VS2N3Cl2 in P-1, No. 2, neutral nitrogen monovacancy (next to 1 S and 1 V), supercell size: 32 atoms by SCAN+rVV10 → computed widest band gap in the vicinity of the Fermi level 0.715 eV, computed gap between the highest occupied and lowest unoccupied levels 0.715 eV
AgKRbP in P21/m, No. 11 by HSE06 → computed widest band gap in the vicinity of the Fermi level 1.808 eV, computed gap between the highest occupied and lowest unoccupied levels 1.808 eV
ordered W0.25Mo0.75Se1.5Te0.5 in Imm2, No. 44, neutral selenium monovacancy (site 2 of 3), supercell size: 24 atoms by HSE06 → computed widest band gap in the vicinity of the Fermi level 0.492 eV, computed gap between the highest occupied and lowest unoccupied levels 0.492 eV
SnSi5C6 in Pmm2, No. 25, neutral carbon monovacancy (site 1 of 4), supercell size: 72 atoms by DD-PBE0 → computed widest band gap in the vicinity of the Fermi level 0.927 eV, largest single-site spin moment (m_max) 0.037 μ_B
TeAsI in C2/m, No. 12 by LDA → computed widest band gap in the vicinity of the Fermi level 0.427 eV, computed gap between the highest occupied and lowest unoccupied levels 0.427 eV
MgSc2HfO6 in R3 by HSE06 → computed widest band gap in the vicinity of the Fermi level 6.380 eV, computed gap between the highest occupied and lowest unoccupied levels 6.380 eV
GaAlSSe2 in Cc, neutral Al-on-Ga antisite, 30-atom cell by PBE0-1/3 → computed widest band gap in the vicinity of the Fermi level 4.582 eV, computed gap between the highest occupied and lowest unoccupied levels 4.582 eV
ordered Hf0.6Ti0.4S0.4Se1.6 in C2/m, No. 12, neutral hafnium monovacancy (next to 6 Se), supercell size: 45 atoms by BEEF-vdW (remark: doubtful: the cell, or its vacuum, may be too small for this result) → computed widest band gap in the vicinity of the Fermi level 0.299 eV, computed gap between the highest occupied and lowest unoccupied levels 0.299 eV
CrLiK2F6 in Fm-3m, No. 225 by HSE06 → computed widest band gap in the vicinity of the Fermi level 5.803 eV, computed gap between the highest occupied and lowest unoccupied levels 5.803 eV, largest single-site spin moment (m_max) 2.853 μ_B
MgO2 in Pa-3, Pt substituting for Mg, 6.25% Pt by r2SCAN0 (remark: doubtful: the cell's symmetry or starting geometry may have kept it from a lower structure) → computed widest band gap in the vicinity of the Fermi level 4.597 eV, computed gap between the highest occupied and lowest unoccupied levels 4.597 eV, net magnetic moment of the simulation cell (spin only) 2 μ_B, largest single-site spin moment (m_max) 1.385 μ_B; vs experiment: MgO2 (Pa-3): optical gap 4.41 eV (nanostructure, UV-Vis absorption)
ordered Ga0.625Al0.375As in R3m, No. 160, neutral arsenic-on-gallium antisite (site 3 of 5), supercell size: 48 atoms by HSE06 → computed widest band gap in the vicinity of the Fermi level 0.724 eV, computed gap between the highest occupied and lowest unoccupied levels 0.724 eV
ordered In0.5Al0.5P0.75As0.25 in Fmm2, No. 42, tellurium incorporated on the arsenic sublattice, 1 in every 4 substituted by r2SCAN → computed widest band gap in the vicinity of the Fermi level 1.516 eV, computed gap between the highest occupied and lowest unoccupied levels 0.000 eV
AlHg2LiSe4 in I-4, No. 82, zinc incorporated on the mercury sublattice (site 1 of 2), 1 in every 10 substituted by N12-SX → computed widest band gap in the vicinity of the Fermi level 2.004 eV, computed gap between the highest occupied and lowest unoccupied levels 2.004 eV
lithium orthoniobate (Li3NbO4) in I-43m, No. 217 by HSE06 → computed widest band gap in the vicinity of the Fermi level 5.645 eV, computed gap between the highest occupied and lowest unoccupied levels 5.645 eV
cobalt(II) fluorosulfate (CoS2O6F2) in P-3, No. 147, neutral sulfur self-interstitial, supercell size: 33 atoms by rVV10 (remark: doubtful) → computed widest band gap in the vicinity of the Fermi level 0.903 eV
Pt4Zr2HfSb4 in Fmm2, No. 42, rhodium incorporated on the platinum sublattice, 1 in every 12 substituted by HSE06 → computed widest band gap in the vicinity of the Fermi level 1.263 eV, computed gap between the highest occupied and lowest unoccupied levels 0.000 eV
Bi2Pb2S3Po2 in P-3m1, No. 164, phosphorus incorporated on the polonium sublattice, 1 in every 8 substituted by optB86b-vdW → computed widest band gap in the vicinity of the Fermi level 0.354 eV, computed gap between the highest occupied and lowest unoccupied levels 0.000 eV
ZrWMoS6, neutral Mo-on-S antisite (next to 2 Mo and 1 W) in a sheet, 27-atom cell by HISS (remark: doubtful) → computed widest band gap in the vicinity of the Fermi level 0.357 eV
Ca2GeS4 in P21, neutral S vacancy (site 1 of 4), 28-atom cell by HSE06 → computed widest band gap in the vicinity of the Fermi level 3.018 eV, computed gap between the highest occupied and lowest unoccupied levels 3.018 eV
delafossite silver aluminum oxide in R-3m, No. 166, nickel incorporated on the aluminum sublattice, x_Ni = 14.3% by HSE06 → computed widest band gap in the vicinity of the Fermi level 2.077 eV, computed gap between the highest occupied and lowest unoccupied levels 0.000 eV, net magnetic moment of the simulation cell (spin only) 1 μ_B, largest single-site spin moment (m_max) 1.306 μ_B; vs experiment: undoped AgAlO2 (R-3m): optical gap 3.6 eV (powder, diffuse reflectance)
ordered ZrS0.5Se1.5, phosphorus incorporated on the selenium sublattice (site 3 of 3) in a sheet, 1 in every 18 substituted by HSE06 (remark: doubtful: the k-mesh, or the interpolation on it, may be too coarse) → computed widest band gap in the vicinity of the Fermi level 1.159 eV
Ba2ScSbO6 in Fm-3m, Sn substituting for Sb, 1 in 4 by r2SCAN → computed widest band gap in the vicinity of the Fermi level 4.160 eV, computed gap between the highest occupied and lowest unoccupied levels 0.000 eV; vs experiment: undoped Ba2ScSbO6 (Fm-3m): band gap 4.2 eV (powder, diffuse reflectance)
GaIn2P2As in I-4m2, No. 119, magnesium incorporated on the gallium sublattice, 1 in every 5 substituted by r2SCAN → computed widest band gap in the vicinity of the Fermi level 1.046 eV, computed gap between the highest occupied and lowest unoccupied levels 0.000 eV
In4ClI3 in Cmmm by HSE06 → computed widest band gap in the vicinity of the Fermi level 1.532 eV, computed gap between the highest occupied and lowest unoccupied levels 1.532 eV